DFT results

optPBE-vdW gives NiAuPd3Ga in P-6m2 a volume per atom of 15.4 Å^3/atom.
SCAN+rVV10 predicts that BiSbSeTe2 in R3m, No. 160 has a calculated Eg (direct) of 0.197 eV.
r²SCAN gives PdSiTe in Pca21, No. 29 (+2% biaxial strain in the (100) plane) (remark: doubtful: the average over energy may be far from the value at the Fermi level itself, and can even change the other way) an electronic density of states near the Fermi level (within about 0.4 eV) of 0.194 states/eV per atom.
AM05 predicts that PbMgS2 in P3m1, No. 156 (at 4 GPa) has an average electron effective mass of 0.47 m0.
r²SCAN predicts that TiNi4S4 in I-42m, No. 121 has a cell parameter a of 5.207 Å, a lattice parameter c of 10.29 Å, a D_calc of 4.893 g/cm^3 and a mean distance to the closest neighbouring atom of 2.206 Å.
TASK predicts that In4Al2Sb3As3 in P-4m2, No. 115 (-1.2% biaxial strain in the (001) plane) has a median photon energy of the optical transitions of 4.524 eV.
HSE predicts that CaRhN in P42/mmc, No. 131 has a calculated band gap of 0.00 eV.
GGA-PBEsol predicts that In4Ga3P6Sb in R3m, No. 160 has a bulk modulus of 67 GPa.
HSE06+D3(BJ) predicts that C12H14N4O6Zn in P-1, No. 2 has a calculated Eg (direct) of 4.100 eV.
vdW-DF2 gives HfSeH2 in R3m, No. 160 a heat of formation of -0.70 eV per atom.
r²SCAN gives La3Y2LuO9 in P3m1, No. 156 an average electron effective mass of 2.17 m0.
r²SCAN gives CdSnZn2O4 in Pmm2 an average electron effective mass of 0.36 m0.
GGA-PBEsol predicts that TaV3Co4Ge4 in Cc, No. 9 has an electronic density of states near the Fermi level (within about 0.4 eV) of 0.820 states/eV per atom and a configurational energy (Pm ordering taken as zero) of 2.654 meV per atom.
r²SCAN predicts that C8H2F4O4 in C2/m, No. 12 (at 4.5 GPa) (remark: doubtful) has a harmonic mean of the directional hole effective masses of 4.151 m0.
r²SCAN predicts that CaY3Al8 in R3m (-3% biaxial strain in the (0001) plane) has a cell parameter a of 5.408 Å, a lattice parameter c of 27.74 Å, a D_calc of 3.706 g/cm^3, a mean distance to the closest neighbouring atom of 2.872 Å, a shortest Al nearest-neighbour distance of 2.697 Å and a d_max from Al to its first coordination shell of 2.809 Å.
HSEsol predicts that Hf2Au4Cd3 in P-3m1, No. 164 has a volume per atom of 18.6 Å^3/atom.
SevenNet-l3i5 (machine-learned potential) gives Hf2Mn2Zn in Immm, No. 71 (remark: doubtful: it relaxed to a cell whose proportions differ from the given one's by over 8%) a softest optical mode frequency at q = 0 (negative if unstable) of 112.5 cm^-1.
r²SCAN predicts that Cu2CdZrTe4 in Aem2 has a D_calc of 5.754 g/cm^3, a mean distance to the closest neighbouring atom of 2.620 Å, a cell parameter a of 8.793 Å, a lattice constant b of 8.856 Å, a lattice parameter c of 12.47 Å and an average Zr-site bond length (4 nearest neighbors) of 2.783 Å.
G0W0+BSE gives CuNbS3 in R-3, No. 148 a median photon energy of the optical transitions of 1.604 eV.
r²SCAN predicts that Li2MnSnSe4 in I-4, No. 82 (+1.5% biaxial strain in the (110) plane) has a magnetization M of 0.00 μB/atom.
RPA@r2SCAN gives PdSi in Pm-3m, No. 221 a ΔE (vs. Pnma phase) of 294.2 meV per atom.
r2SCAN+rVV10 predicts that C19H14F6N2 in P-1, No. 2 (at 0.5 GPa) has a volume per atom of 9.5 Å^3/atom. In experiments on C19H14F6N2 (P-1) at ambient pressure, the volume is 10.38 Å³/atom (90 K, diffraction).
GGA-PBEsol gives Ba2VO3H in Immm (remark: doubtful: it relaxed to a cell whose proportions differ from the given one's by over 8%) a bulk modulus of 104 GPa.
EAM (force field) predicts that Ti5W in P6/mmm (remark: without LO-TO splitting) has an ω_max(Γ) of 303 cm^-1.
mBEEF predicts that HfFeHg4 in F-43m, No. 216 has a volume per atom of 20.5 Å^3/atom.
PET-MAD-S 1.6 (machine-learned potential) gives Y2NBi in P4/nmm, No. 129 (+2.25% shear strain between [100] and [001]) an energy relative to the unstrained structure of 0.734 meV per atom and a shear component of the stress tensor of 0.476 GPa.
PBEsol+DMFT gives CoPtNi6 in P-6m2, No. 187 a largest local d moment surviving at long times in the paramagnet of 1.554 Bohr magnetons, a maximum equal-time d-shell moment of 1.866 Bohr magnetons and a ratio of the quasiparticle effective mass to the band mass of 2.666.
r2SCAN+D3(BJ) gives Hf3VS8 in R-3m, No. 166 (remark: doubtful) an electronic density of states near the Fermi level (within about 0.4 eV) of 0.266 states/eV per atom and a largest single-site spin moment (m_max) of 1.145 Bohr magnetons.
GGA-PBEsol gives Pt5Ni7 in C222 a heat of formation of -0.04 eV per atom.
rVV10 predicts that MoW3Se7Te in P3m1, No. 156 has an average electron effective mass of 0.63 m0.
GGA-PBEsol predicts that VMoMnGe in F-43m (remark: not the ground state) has an electronic density of states near the Fermi level (within about 0.2 eV) of 0.888 states/eV per atom, a mean magnitude of the group velocity on the Fermi surface of 2.750 10⁵ m/s, a spin polarisation in the vicinity of the Fermi level of 0.00 % and a largest single-site spin moment (m_max) of 0.658 Bohr magnetons.
HSE gives Pb3AsO4F3 in P1, No. 1 a calculated band gap of 4.98 eV.